{"compound": "1T-NbS2", "method": "GFN1-xTB (tight binding)", "mean atomic volume [Å³/atom]": 15.3}
{"compound": "fluorite-type Al2Pt", "system": "+1% uniaxial strain along [111]", "expt.": "unstrained Al2Pt (Fm-3m): volume = 17.20 Å³/atom (diffraction)", "method": "hybrid DFT (HSE06)", "mean atomic volume [Å³/atom]": 17.2}